Calculated properties

Formula, Space group, Case, Method, Remark, Result, lab value
AlTa3C2 MAX phase, -, (0001) in-plane biaxial strain of -0.75%, PET-OMAD-S (machine-learned potential), -, atomic volume 13 Å³/atom, "unstrained AlTa3C2 (P63/mmc): volume 13.18 Å³/atom (293 K, diffraction)"
4H-germanium, -, -4.5% biaxial (0001) strain at constant perpendicular cell length, PET-OMAD-S (machine-learned potential), without LO-TO splitting, highest phonon wavenumber at q = 0 (without LO–TO splitting) 315 cm⁻¹, "Ge (Fd-3m): highest zone-centre phonon 300 cm⁻¹ (at room temperature, by Raman spectroscopy, on intrinsic Ge)"
BaCu3O4, Cmmm, +3% biaxial strain in the (001) plane, PBEsol+SOC, -, density of states N(E) averaged over approximately EF ± 0.2 eV 0.398 states/eV per atom, -
Co3LaB4O12, No. 155, (0001) in-plane biaxial strain of +3%, HSE06, -, calculated band-gap energy 3.6 eV, -
HgCdSTe, No. 160, -, Stillinger-Weber (force field), -, atomic volume 29 Å³/atom, -
NbV2TiO8, No. 6, [001] axis strained uniaxially by -3%, PET-OMat-S (machine-learned potential), doubtful: it relaxed to a cell whose proportions differ from the given one's by over 8%, atomic volume 18 Å³/atom, -
RuCo11, Pmm2, -, PBE, -, atomic volume 11 Å³/atom, -
AlCrO2Cl2, No. 25, [010] axis strained uniaxially by -1.5%, LDA+U, -, calculated band-gap energy 1.7 eV, -
NaCl-type manganese telluride, -, lattice parameters set to CrTe values, HSEsol, -, net spin moment 2.5 μ_B/atom, -
Si3GePd2, No. 22, -, r²SCAN, -, atomic volume 15 Å³/atom, -
HfZrTi2O8, Cm, -3% uniaxial strain along [010], PBEsol, -, static dielectric constant κ 18, -
BaSrTi2O6, Cm, -, HSE06, -, calculated Eg (direct) 4.058 eV, "BaSrTi2O6 (alloy, Pm-3m): smallest direct gap 3.96 eV (film, optical transmittance)"
orthorhombic ZnGeN2, Pna21, -, PET-OMat-S+D3(BJ) (machine-learned potential), -, atomic volume 11 Å³/atom, volume 11.40 Å³/atom (diffraction)
CuMgP, No. 62, (100) in-plane biaxial strain of +2%, SevenNet-l3i5 (machine-learned potential), without LO-TO splitting, highest phonon wavenumber at q = 0 (without LO–TO splitting) 285 cm⁻¹, -
TaBi2PO8, No. 8, -, PBE, -, heat of formation -1.8 eV/atom, -
WLaSrTlO6, No. 216, -, PBE, -, heat of formation -2.4 eV/atom, -
Sn2Sc2O7, No. 227, at 6 GPa, PBE, -, atomic volume 12 Å³/atom, -
CrNbF6, I4/mmm, "+4.5% biaxial strain in the (001) plane, other dimensions held", PBE+U, -, largest atomic spin magnetic moment 3.628 Bohr magnetons; ΔE vs. the undeformed cell 44.22 meV/atom; avg. in-plane stress (+ = tension) 7.632 GPa, -
Ni2PtIrSi4, No. 6, (100) in-plane biaxial strain of -1%, MACE-MPA-0 (machine-learned potential), -, atomic volume 13 Å³/atom, -
ZnAlInO4, No. 160, -, SevenNet-l3i5 (machine-learned potential), without LO-TO splitting, highest phonon wavenumber at q = 0 (without LO–TO splitting) 645 cm⁻¹, -
LaTaO4, P2/c, +0.5% uniaxial strain along [001], r²SCAN, -, lowest q = 0 optical phonon frequency ν_opt (minus sign if imaginary) 101.4 cm⁻¹, -
NiFe2, No. 12, (001) in-plane biaxial strain of +1%, PBEsol, -, net spin moment 1.8 μ_B/atom, -
ZrSSe, -, nanosheet, GFN1-xTB (tight binding), without LO-TO splitting, highest phonon wavenumber at q = 0 (without LO–TO splitting) 298 cm⁻¹, -
Sn2CuAgNi4, No. 166, [0001] axis strained uniaxially by +0.75%, LDA, -, density of states N(E) averaged over approximately EF ± 0.2 eV 0.519 states/eV per atom, -
PtZrS2Se2, -, "nanosheet, +1.5% uniaxial strain along the shortest lattice vector", MS2, -, directional harmonic mean hole mass ⟨1/mh*⟩⁻¹ 0.588 m_e; ΔE vs. the undeformed cell 1.842 meV/atom; uniaxial membrane stress (negative in compression) 1.183 N/m, -
Li3AgAuH5, Imm2, -, PBE+D3(BJ), -, Voigt–Reuss–Hill shear modulus 17.16 GPa; Hill Young's modulus EH 45.25 GPa; Poisson's ratio νH in the Hill approximation 0.318; aggregate compressional wave velocity VP 3.288 km/s; transverse elastic wave velocity in the polycrystal 1.698 km/s, -
TaMoS3Se, No. 187, lattice parameters set to MoReS3Se values, PBE, "doubtful: the average over energy may be far from the value at the Fermi level itself, and can even change the other way", density of states N(E) averaged over approximately EF ± 0.4 eV 0.404 states/eV per atom, -
SnGeS2, No. 123, -, LDA, -, heat of formation -0.4 eV/atom, -
AlN (aluminum nitride), No. 216, (001) in-plane biaxial strain of +0.8%, GW (G0W0@PBE), -, calculated Eg (direct) 5.459 eV, "AlN (F-43m): smallest direct gap 5.93 eV (film, spectroscopic ellipsometry)"
B5N2Sb3, No. 44, -, PBE, -, volumetric mass density 5.834 g/cm³; ⟨dNN⟩ 1.834 angstrom; lattice parameter a 3.336 angstrom; b-axis lattice constant 16.14 angstrom; lattice parameter c 4.728 angstrom; average Sb-site bond length (4 nearest neighbors) 2.272 angstrom, -
GaCo2LiO4, No. 12, at 16 GPa, PBEsol, -, atomic volume 8 Å³/atom, -
W3MoS2Se6, Pm, -1.5% uniaxial strain along [010], GFN1-xTB (tight binding), -, calculated band-gap energy 1.3 eV, -